Simulation summary

Cu2Sb-type MnAlGe [P4/nmm], (100) surface, 3.8 Å film by GGA-PBEsol => electron work function 4.54 eV
gamma-GaSe [#160], freestanding sheet, 3 layers thick by DFT-LDA => m_e* 0.13 mₑ
Sr2SnRuO6 [I4/m] by GGA-PBE (remark: not the ground state) => atomic volume 13.2 Å³ per atom
PtSTe [#164], Te-site Bi (Bi_Te), 1 in every 8 substituted by r²SCAN+D3(BJ) => substitution energy E_sub 0.18 eV
Sn2S2SeTe [#156], neutral S self-interstitial (S_i), 24-site supercell, all Δμ = 0 relative to the elemental phases by PET-MAD-S 1.6 (machine-learned potential) (remark: doubtful: it includes the strain energy of another functional's geometry) => energy of formation 0.65 eV
ScNbC2 [#166] by GGA-PBE (remark: doubtful: it includes the strain energy of another functional's geometry) => formation enthalpy -0.67 eV atom⁻¹
rutile RuO2(1 0 0), 4.5 Å thick by GGA-PBEsol => electron work function 5.40 eV [measured: RuO2 (P42/mnm): work function 4.9 eV]
WMo2ReS8 [#6], freestanding sheet, number of layers: 1 by PBE+D3(BJ) => density of states within about 0.2 eV of the Fermi energy 0.536 states/eV per atom
In4GaP4As [Cm], (010) surface, 6.2 Å film by SCAN (remark: doubtful: it includes the strain energy of another functional's geometry) => specific surface energy 0.75 J/m²
MgV2O6 [#12] by SevenNet-0 (machine-learned potential) => atomic volume 14.0 Å³ per atom [measured: volume 11.28 Å³/atom (diffraction)]
SnSb [#123] by PW91 => atomic volume 30.2 Å³ per atom [measured: SnSb (Fm-3m): volume 28.79 Å³/atom (diffraction)]
ordered GeSe0.5Te0.5 [#11], freestanding sheet, 2 layers thick by HSE06@PBE (remark: doubtful: the cells may differ in a second way, such as a distortion that only some of them made, so their differences needn't come from the stated change) => VBM depth below vacuum 4.32 eV